[GFN1-xTB (tight binding)] ordered Hf0.25Ti0.75O2 (space group P2/m), -1.5% biaxial (001) strain at constant perpendicular cell length: direction-averaged hole mass mh (harmonic mean) = 0.795 m_e, ΔE vs. the undeformed cell = 4.804 meV/atom, mean in-plane stress σ∥ (positive = tensile) = -5.405 GPa
[PET-OMat-S (machine-learned potential)] GaB5P3As3 (space group P3m1): bulk modulus B = 124 GPa
[DFT (PBEsol)] titanium aluminide (space group P4/nmm), uniaxially strained by -1.5% along [100], zero transverse strain: calculated VBM–CBM gap = 0.00 eV; vs expt.: unstrained TiAl (phase not stated): band gap 0 eV (metallic, no gap)
[PW91] tantala (space group I4/mmm): calculated Eg^dir = 1.567 eV; vs expt.: Ta2O5 (Amm2): band gap 4.0 eV (powder, diffuse reflectance)
[DFT (PBE)] HfWO4 (space group P4/mmm): ρ_calc = 11.26 g/cc, average nearest-neighbor distance = 2.154 Å, unit-cell parameter a = 3.574 Å, lattice constant c = 4.923 Å, W-site bond length averaged over the 4 nearest neighbours = 2.147 Å
[GFN1-xTB (tight binding)] ordered Si0.5Sn0.5 (space group F-43m): relative energy vs. the Cm polymorph = 179.4 meV/atom
[GFN1-xTB (tight binding)] Ga4PAs2Sb (space group Cm): θD^el = 278.5 K
[HSE06 hybrid DFT] La3AgSiS7 (space group P63), -2.25% uniaxial strain along [0001], other dimensions held: calculated Eg^dir = 2.927 eV
[DFT (PBE)] ordered Hf0.5Ti0.5O2 (space group P2/c), +0.5% [001] uniaxial strain: longest center-to-vertex distance in the Ti coordination polyhedron = 2.094 Å, average Poisson strain = -0.138 %
[CHGNet 0.3.0 (machine-learned potential)] periclase (magnesium oxide), under biaxial strain of -1.5% in the (111) plane: average volume per atom = 9.4 Å³ per atom; vs expt.: unstrained MgO (Fm-3m): volume 9.34 Å³/atom (diffraction)
[PET-OMat-S (machine-learned potential)] RbLaS2 (space group R-3m), under biaxial strain of -1% in the (0001) plane: average volume per atom = 30.7 Å³ per atom; vs expt.: unstrained RbLaS2 (R-3m): volume 30.54 Å³/atom (293 K, diffraction)
[DFT (PBEsol)] cubic perovskite potassium lead tribromide: average volume per atom = 40.3 Å³ per atom
[MACE-MPA-0 (machine-learned potential)] BaPbRu2O6 (space group Imm2) (remark: without LO-TO splitting): highest phonon wavenumber at q = 0 (without LO–TO splitting) = 539 cm-1
[WC] rutile VO2 (space group P42/mnm), spins ferromagnetic: magnetic moment = 0.33 μB/atom
[LAK] STO (space group P4mm) (remark: doubtful): calculated Eg^dir = 2.786 eV; vs expt.: SrTiO3 (cubic perovskite): smallest direct gap 3.75 eV (Γ-Γ)
[MACE-MPA-0 (machine-learned potential)] In3N2Sb (space group Imm2): bulk modulus B = 79 GPa
[DFT (PBE)] Sn4SSe2Te (space group Cm): E_f = -0.42 eV/atom
[PET-MAD-S 1.6 (machine-learned potential)] Ga4Al2N3As3 (space group P3m1): elastic stiffness c44 = 51.75 GPa, Poisson's ratio νH in the Hill approximation = 0.276, polycrystalline P-wave velocity = 5.885 km s⁻¹, S-wave velocity of the polycrystalline material = 3.273 km s⁻¹, θD^el = 428.1 K
[r2SCAN meta-GGA] MnFeCO4 (space group Pnma): highest spin moment of any atom = 4.540 μB
[r2SCAN meta-GGA] Zn3SSeTe (space group P3m1) (remark: doubtful: it includes the strain energy of another functional's geometry): E_f = -0.74 eV/atom
[MACE-MPA-0 (machine-learned potential)] CaLa2HfZn4 (space group R-3m), +1% [0001] uniaxial strain: average volume per atom = 23.8 Å³ per atom
[DFT-LDA] ordered Hf0.5Ti0.5N (space group P-6m2): density of states within about 0.2 eV of the Fermi energy = 0.255 states/eV per atom
[DFT-LDA] Sn2SiGeO8 (space group Immm): electron effective mass m* = 0.21 m_e
[DFT (PBEsol)] RbCuH2O2 (space group C2), at the lattice parameters of KCuH2O2 (remark: doubtful): direction-averaged hole mass mh (harmonic mean) = 4.962 m_e
[DFT (PBEsol)] delta-molybdenum mononitride (space group P6_3mc), under biaxial strain of -0.8% in the (0001) plane: average volume per atom = 9.7 Å³ per atom; vs expt.: unstrained MoN (P63mc): volume 10.01 Å³/atom (diffraction)
[r2SCAN meta-GGA] SiGe5P8 (space group Pm): min. Si–1NN distance = 2.206 Å, longest center-to-vertex distance in the Si coordination polyhedron = 2.291 Å
[PET-OMat-S (machine-learned potential)] Ge3Pb3C2 (space group R3m) (remark: without LO-TO splitting): highest phonon wavenumber at q = 0 (without LO–TO splitting) = 691 cm-1
[optB86b-vdW] Mn3Fe3Ga2 (space group C2/m): density of states within about 0.2 eV of the Fermi energy = 0.930 states/eV per atom, spin polarization P close to the Fermi level = 1.98 %, highest spin moment of any atom = 1.875 μB
[PBE+D3(BJ)] LaYTe6 (space group Amm2), under biaxial strain of +1% in the (001) plane: ΔE vs. the undeformed cell = 2.788 meV/atom, mean in-plane stress σ∥ (positive = tensile) = 1.383 GPa
[DFT (PBE)] CaCo9Zn2 (space group R-3m): E_f = 0.09 eV/atom
[DFT (PBE)] BST50 (space group Pm), +1.5% [100] uniaxial strain: electron effective mass m* = 0.75 m_e
[DFT (PBEsol)] SnGe2SiO8 (space group Imm2), at a pressure of 4 GPa: electron effective mass m* = 0.27 m_e